When NbSeTe in P63mc, No. 186 is calculated with vdW-DF-cx, the energy of formation is -0.6 eV per atom.

When cubic ZrBaO3 in Pm-3m, No. 221 (5 GPa) is calculated with BLYP, the volume is 15 Å³ per atom. In the lab, ZrBaO3 (Pm-3m) at ambient pressure shows a volume of 14.73 Å³/atom (diffraction).